{"formula": "Sn₃PbTe₄ (tin lead telluride)", "sg": "Pm3̄m", "xc": "rVV10+SOC", "alloy formation enthalpy from the Fm3̄m parent compounds PbTe and SnTe [meV/atom]": 1.461}
{"formula": "ZnS", "sg": "R3m", "case": "+4.5% biaxial strain in the (0001) plane", "expt.": "unstrained ZnS (4-layer polytype, P63mc): volume 19.81 Å³/atom (diffraction)", "xc": "HSE06", "volume [Å^3/atom]": 21.2}
{"formula": "intermetallic LaScPd₂Ga₂", "sg": "P3̄m1", "xc": "HSE06", "calculated VBM–CBM gap [eV]": 0.00}
{"formula": "Mg2Zn3S3Te2", "sg": "R3m", "xc": "PET-OMat-S (machine-learned potential)", "formation energy [eV atom⁻¹]": -0.87}